1. tetragonal ZnSb$_{2}$ (001) surface (space group P4$_{3}$2$_{1}$2, No. 96), thickness t = 10.5 Å: HSE12s theoretical lowest direct band-gap energy E$_{dir}$ 1.795 eV
2. Ni3Sn-type Pt$_{3}$U (0001) surface, thickness t = 5.0 Å: HISS theoretical E$_{g}$ 0.00 eV; vs observed: bulk Pt3U (P63/mmc): band gap 0 eV (a metal, no gap)